| Formula | Symmetry | System | Functional | Remark | Result | experimental value |
|---|---|---|---|---|---|---|
| monoclinic Li2Co5O8 | C2/m | - | r2SCAN+U | - | total magnetic moment per atom 0.00 Bohr magnetons per atom | - |
| K2LiVO4 | C2/m | - | r²SCAN | - | ρ_calc 2.77 g cm⁻³; E_hull (compound itself excluded from the hull) -28 meV/atom; cohesive energy of the solid 4.86 eV/atom | - |
| orthorhombic Cs2AgCuO2 | Fmmm | - | r²SCAN | - | ΔE_f -0.97 eV/atom | - |
| cubic Eu3SbBr3 | Pm-3m | - | r²SCAN | - | maximum magnetic moment on an individual atom 6.90 μ_B; saturation magnetization 0.97 T; modulus of the electron spin polarization P(E_F) 100 %; magnetic energy difference ΔE = E_other − E_FM (lowest-energy other order) 6 meV per magnetic atom | - |
| orthorhombic ThPtAl | Pnma | - | r²SCAN | - | ΔE_f -1.09 eV/atom | - |
| Ba2ZrGeO6 | R-3m | - | r²SCAN | - | ρ_calc 6.33 g cm⁻³; E_hull (compound itself excluded from the hull) 17 meV/atom; cohesive energy of the solid 6.10 eV/atom | - |
| monoclinic Au2SiS4 | P2/c | - | r2SCAN+rVV10 | - | cell volume per atom 24.1 Å³ per atom | - |
| monoclinic NaTi2VO6 | P21/m | - | r2SCAN+rVV10 | - | ΔE_f -2.98 eV/atom | - |
| β-cuprous mercuric iodide | - | - | HSE06 | - | calculated minimum direct energy gap 1.78 eV | Cu2HgI4 (I-42m): band gap = 1.96 eV (film, optical measurement) |
| hexagonal Sr4Zn3F14 | P-62m | - | r²SCAN | - | calculated energy band gap 5.65 eV | - |
| hexagonal ThFeCo3B | P6/mmm | - | r²SCAN | - | ΔE_f -0.24 eV/atom | - |
| NaFeGaF6 | P42nm | element: Na | r²SCAN | - | energy above hull after full Na removal 45 meV/atom | - |
| hexagonal Ti2InB | P63/mmc | - | r²SCAN | - | bulk modulus B_0 111 GPa | - |
| guyanaite (chromium oxide hydroxide) | Pmn21 | - | HSE06 | - | calculated energy band gap 4.37 eV | CrO(OH) (phase not stated): optical gap = 3.0 eV (n-type inner layer of passive film on Cr, pH 8.5 buffer, photocurrent spectroscopy) |
| tetragonal ZnIn2Br4 | P42/mcm | - | r2SCAN+rVV10 | - | calculated minimum direct energy gap 2.85 eV | - |
| tetragonal Th2CoAuPb2 | I-42d | - | r²SCAN | - | cell volume per atom 26.0 Å³ per atom | - |
| tetragonal BaMg2HgCd | I4mm | - | r²SCAN | - | ΔE_f -0.32 eV/atom | - |
| hexagonal lithium strontium phosphate | - | - | HSE06 | - | calculated minimum direct energy gap 6.39 eV | - |
| rhombohedral Ta5WOs3Cu | R3m | - | GGA-PBE | - | ΔE_f -0.21 eV/atom | - |
| Ac4BiO4Br | P4/mmm | - | r2SCANh | - | total magnetic moment per atom 0.00 Bohr magnetons per atom | - |
| Ti5O8 | F-43m | - | r²SCAN | the magnetic order is undecided | total magnetic moment per atom 0.23 Bohr magnetons per atom | - |
| cubic ordered K0.5Na0.5F | Fd-3m | - | r²SCAN | - | cell volume per atom 15.3 Å³ per atom | - |
| MnO2 | Pbcn | - | r2SCAN+U | - | cell volume per atom 9.1 Å³ per atom | MnO2 (P42/mnm): volume = 9.30 Å³/atom (diffraction) |
| trigonal FeZrCl6 | P-31c | - | GGA-PBE | - | total magnetic moment per atom 0.00 Bohr magnetons per atom | - |